DFT results

[r2SCAN meta-GGA] Al [P6/mmm] (remark: without LO-TO splitting): ω_max(Γ) = 343 cm-1
[MACE-MPA-0 (machine-learned potential)] Ag₂HgGeTe₄ [I-4], +1.5% biaxial strain in the (001) plane (remark: without LO-TO splitting): ω_max(Γ) = 172 cm-1
[DFT-LDA] ordered Zn₀.₂₅Hg₀.₇₅Se [Amm2] (remark: without LO-TO splitting): ω_max(Γ) = 210 cm-1
[EAM (force field)] FeSi-type PtAl (remark: without LO-TO splitting): ω_max(Γ) = 308 cm-1
[DFT (PBEsol)] LuTaSe4 [P2/c], -3% uniaxial strain along [010], other dimensions held (remark: without LO-TO splitting): ω_max(Γ) = 275 cm-1
[r2SCAN meta-GGA] Sr₂CaO₃ [P-3m1], -0.5% biaxial strain in the (0001) plane (remark: without LO-TO splitting): ω_max(Γ) = 483 cm-1
[DFT (PBEsol)] NaGdSe₂ [R-3m], -1.6% biaxial strain in the (0001) plane (remark: without LO-TO splitting): ω_max(Γ) = 187 cm-1
[DFT (PBEsol)] Cs₂P₂SO₅ [Imm2], +2% biaxial strain in the (001) plane, other dimensions held (remark: without LO-TO splitting): ω_max(Γ) = 1221 cm-1
[DFT (PBEsol)] BaS3 [Aea2], +2.4% uniaxial strain along [010], other dimensions held (remark: without LO-TO splitting): ω_max(Γ) = 469 cm-1
[DFT (PBEsol)] VGa [Cmcm], -0.75% biaxial strain in the (001) plane (remark: without LO-TO splitting): ω_max(Γ) = 321 cm-1
[HSE06 hybrid DFT] β-Co2As2O7 [C2/m], at 15 GPa (remark: doubtful: the cells may be in different spin or electronic states, so their differences needn't come from the stated change; without LO-TO splitting): ω_max(Γ) = 1095 cm-1
[PET-OMat-S (machine-learned potential)] TiIrGe [P-6m2], +1.5% uniaxial strain along [0001], other dimensions held (remark: without LO-TO splitting): ω_max(Γ) = 254 cm-1
[SevenNet-0 (machine-learned potential)] PbTi₂SnO₆ [Amm2] (remark: without LO-TO splitting): ω_max(Γ) = 794 cm-1
[BLYP] BaMgC₂O₆ [R-3] (remark: without LO-TO splitting): ω_max(Γ) = 1359 cm-1
[MACE-MPA-0 (machine-learned potential)] SrAlAuS₃ [Cmcm] (remark: without LO-TO splitting): ω_max(Γ) = 373 cm-1
[HSE12] epsilon-titanium(II) oxide (remark: without LO-TO splitting): ω_max(Γ) = 614 cm-1
[DFT (PBEsol)] Ga₂Al₂N₃P [Cmm2], +0.5% biaxial strain in the (001) plane (remark: without LO-TO splitting): ω_max(Γ) = 593 cm-1
[DFT (PBEsol)] Mg₃Hf₄Zr₂ [P-1], at 1 GPa (remark: without LO-TO splitting): ω_max(Γ) = 250 cm-1
[HSE06+D3(BJ)] LuBrI2 [P21/m], -0.75% biaxial strain in the (010) plane (remark: without LO-TO splitting): ω_max(Γ) = 167 cm-1
[DFT (PBEsol)] Sr₂Sc₃InO₈ [Cm], +0.75% biaxial strain in the (100) plane (remark: without LO-TO splitting): ω_max(Γ) = 639 cm-1
[HSEsol] orthorhombic VIr, -1.5% uniaxial strain along [100] (remark: without LO-TO splitting): ω_max(Γ) = 410 cm-1
[DFT (PBEsol)] ZnTe [F-43m], +2.25% biaxial strain in the (111) plane (remark: without LO-TO splitting): ω_max(Γ) = 177 cm-1 [lab value: unstrained ZnTe (zinc blende, F-43m): highest zone-centre phonon 177 cm⁻¹ (single crystal, 300 K, off-resonance Raman)]
[r2SCAN meta-GGA] Mg₂HfO₄ [C2/m], -2.25% biaxial strain in the (100) plane (remark: without LO-TO splitting): ω_max(Γ) = 757 cm-1
[r2SCAN meta-GGA] Hg2Ge2P3Bi [C2] (remark: without LO-TO splitting): ω_max(Γ) = 350 cm-1